* carbon dioxide in P4₂/mnm, no. 136, P = 9 GPa: DFT-PBEsol cell volume per atom 8 Å^3/atom; vs experimental value: CO2 (Pa-3) at ambient pressure: volume 14.82 Å³/atom (150 K, diffraction)
* GeSiN₂O in Cm, no. 8, -1.5% equibiaxial strain in (100): DFT-PBEsol static dielectric constant κ 7
* scandium gallium aluminum nitride (ScGaAl₂N₄) in P4̄2m, no. 111: SevenNet-l3i5 (machine-learned potential) (remark: without LO-TO splitting) maximum zone-center phonon frequency (no LO-TO splitting) 694 cm^-1
* CdMgS2 in Cm: DFT-PBEsol mean bond length between the Mg site and its 4 nearest neighbours 2.446 Å